## ordered Zn₀.₇₅Cd₀.₂₅SeO₃ [P1̄]
PBEsol results
mass per unit volume: 5.725 g/cm3
mean nearest-neighbor separation: 1.812 angstrom
lattice parameter a: 5.085 angstrom
b-axis length: 5.993 angstrom
lattice parameter c: 7.773 angstrom
Cd–neighbour distance averaged over the 6 closest atoms: 2.315 angstrom

## L12 Pd₃Pt
PBEsol results
mass per unit volume: 14.60 g/cm3
mean nearest-neighbor separation: 2.745 angstrom
Pt–neighbour distance averaged over the 12 closest atoms: 2.745 angstrom
Pd–neighbour distance averaged over the 12 closest atoms: 2.745 angstrom

## Be₃La₂As₄ [P6̄m2]
PBE results
mass per unit volume: 4.560 g/cm3
mean nearest-neighbor separation: 2.391 angstrom
lattice parameter a: 7.696 angstrom
lattice parameter c: 4.292 angstrom
As–neighbour distance averaged over the 2 closest atoms: 2.235 angstrom

## Ta₂AsPO₁₀ [C2]
r²SCAN results
mass per unit volume: 5.690 g/cm3
mean nearest-neighbor separation: 1.697 angstrom
lattice parameter a: 7.588 angstrom
b-axis length: 7.435 angstrom
lattice parameter c: 7.469 angstrom
cell angle beta (conventional cell): 119.6 degrees

## Cs₂PbSnI₅Cl [Pmmm]
PBE results
mass per unit volume: 4.250 g/cm3
mean nearest-neighbor separation: 3.336 angstrom
lattice parameter a: 6.098 angstrom
b-axis length: 6.357 angstrom
lattice parameter c: 12.72 angstrom
Cl–neighbour distance averaged over the 2 closest atoms: 3.049 angstrom

## MgCdHgO3 [Cm]
r²SCAN results
mass per unit volume: 7.084 g/cm3
mean nearest-neighbor separation: 2.064 angstrom
lattice parameter a: 15.23 angstrom
b-axis length: 3.432 angstrom
lattice parameter c: 7.098 angstrom
cell angle beta (conventional cell): 103.2 degrees

## In2Al4As3P3 [P3m1]
PBEsol results
mass per unit volume: 3.904 g/cm3
mean nearest-neighbor separation: 2.446 angstrom
lattice parameter a: 4.020 angstrom
lattice parameter c: 19.92 angstrom
As–neighbour distance averaged over the 4 closest atoms: 2.507 angstrom
P–neighbour distance averaged over the 4 closest atoms: 2.442 angstrom

## PtPdGe [P6̄2m]
PBEsol results
mass per unit volume: 13.75 g/cm3
mean nearest-neighbor separation: 2.505 angstrom
lattice parameter a: 6.594 angstrom
lattice parameter c: 3.600 angstrom
Ge–neighbour distance averaged over the 9 closest atoms: 2.597 angstrom

## Ba₆N₂BiSb [P6̄m2]
PBE results
mass per unit volume: 5.730 g/cm3
lattice parameter a: 7.673 angstrom
Sb–neighbour distance averaged over the 12 closest atoms: 3.963 angstrom
Bi–neighbour distance averaged over the 12 closest atoms: 3.965 angstrom

## Be₅Cd [R32]
PBEsol results
mass per unit volume: 4.253 g/cm3
mean nearest-neighbor separation: 2.332 angstrom
lattice parameter a: 4.307 angstrom
lattice parameter c: 11.48 angstrom
Be–neighbour distance averaged over the 12 closest atoms: 2.438 angstrom
Cd–neighbour distance averaged over the 12 closest atoms: 2.458 angstrom

## tetragonal SrSnO3 [I4/mcm]
PBEsol results
mass per unit volume: 6.367 g/cm3
mean nearest-neighbor separation: 2.162 angstrom
lattice parameter a: 5.670 angstrom
lattice parameter c: 8.254 angstrom
Sn–neighbour distance averaged over the 6 closest atoms: 2.059 angstrom
measured: SrSnO3 (perovskite, Pnma): density 6.434 g/cm³ (from unit-cell volume)

## Na₄HF₃ [Pm3̄m]
PBEsol results
mass per unit volume: 2.463 g/cm3
mean nearest-neighbor separation: 2.329 angstrom
lattice parameter a: 4.658 angstrom
F–neighbour distance averaged over the 6 closest atoms: 2.329 angstrom
H–neighbour distance averaged over the 6 closest atoms: 2.329 angstrom

## LaMnCoGe [R3m]
LDA results
mass per unit volume: 7.554 g/cm3
mean nearest-neighbor separation: 2.456 angstrom
Co–neighbour distance averaged over the 7 closest atoms: 2.442 angstrom
Mn–neighbour distance averaged over the 7 closest atoms: 2.458 angstrom

## Zn₂TiSnO₆ [R3]
PBEsol results
mass per unit volume: 6.010 g/cm3
mean nearest-neighbor separation: 1.959 angstrom
lattice parameter a: 5.196 angstrom
lattice parameter c: 13.94 angstrom
Zn–neighbour distance averaged over the 6 closest atoms: 2.141 angstrom

## NbWMo2S8 [P-6m2]
PBE+D3(BJ) results
mass per unit volume: 5.688 g/cm3
mean nearest-neighbor separation: 2.418 angstrom
lattice parameter a: 3.188 angstrom
lattice parameter c: 24.05 angstrom
W–neighbour distance averaged over the 6 closest atoms: 2.414 angstrom
Nb–neighbour distance averaged over the 6 closest atoms: 2.443 angstrom

## CdZnAsPS₆ [P1]
PBE+D3(BJ) results
mass per unit volume: 3.769 g/cm3
mean nearest-neighbor separation: 2.211 angstrom
lattice parameter a: 6.120 angstrom
b-axis length: 6.121 angstrom
lattice parameter c: 6.769 angstrom
P–neighbour distance averaged over the 4 closest atoms: 2.115 angstrom

## ordered Li₄Si₀.₅Ge₀.₅O₄ [Amm2]
PBEsol results
mass per unit volume: 2.829 g/cm3
mean nearest-neighbor separation: 1.808 angstrom
lattice parameter a: 5.961 angstrom
b-axis length: 7.664 angstrom
lattice parameter c: 7.305 angstrom
Ge–neighbour distance averaged over the 4 closest atoms: 1.772 angstrom

## Hg4SeS3 [P-43m]
PBEsol results
mass per unit volume: 7.716 g/cm3
mean nearest-neighbor separation: 2.565 angstrom
lattice parameter a: 5.947 angstrom
S–neighbour distance averaged over the 4 closest atoms: 2.555 angstrom
Se–neighbour distance averaged over the 4 closest atoms: 2.639 angstrom

## Ni₈Al₄Bi₃Sb [Cm]
LDA results
mass per unit volume: 9.378 g/cm3
mean nearest-neighbor separation: 2.454 angstrom
lattice parameter a: 10.30 angstrom
b-axis length: 7.793 angstrom
lattice parameter c: 7.777 angstrom
cell angle beta (conventional cell): 131.2 degrees

## CuInHfO₄ [Imma]
r²SCAN results
remark: doubtful: a reported test of magnetic order or of stability may not show what is said of it
mass per unit volume: 8.271 g/cm3
mean nearest-neighbor separation: 1.994 angstrom
lattice parameter a: 6.508 angstrom
b-axis length: 7.177 angstrom
lattice parameter c: 7.235 angstrom

## Zn2SnGeO6 [Ima2]
PBE results
mass per unit volume: 4.374 g/cm3
mean nearest-neighbor separation: 1.870 angstrom
lattice parameter a: 5.898 angstrom
b-axis length: 10.15 angstrom
lattice parameter c: 10.61 angstrom
Ge–neighbour distance averaged over the 4 closest atoms: 1.769 angstrom

## orthorhombic lanthanum scandate
PBEsol results
mass per unit volume: 5.876 g/cm3
mean nearest-neighbor separation: 2.147 angstrom
lattice parameter a: 5.773 angstrom
b-axis length: 8.047 angstrom
lattice parameter c: 5.642 angstrom
Sc–neighbour distance averaged over the 6 closest atoms: 2.099 angstrom
measured: density 5.786 g/cm³ (perovskite, from unit-cell volume), a = 5.791, b = 8.095, c = 5.68 Å (diffraction, on the paper's own axes)

## ordered ScAl₀.₅Ga₀.₅O₃ [R3]
PBEsol results
mass per unit volume: 4.600 g/cm3
mean nearest-neighbor separation: 1.938 angstrom
lattice parameter a: 5.123 angstrom
lattice parameter c: 13.47 angstrom
Sc–neighbour distance averaged over the 6 closest atoms: 2.118 angstrom
Al–neighbour distance averaged over the 6 closest atoms: 1.932 angstrom

## CsKF2 [P4/mmm]
r²SCAN results
mass per unit volume: 3.678 g/cm3
mean nearest-neighbor separation: 2.866 angstrom
Cs–neighbour distance averaged over the 6 closest atoms: 2.873 angstrom
K–neighbour distance averaged over the 6 closest atoms: 2.873 angstrom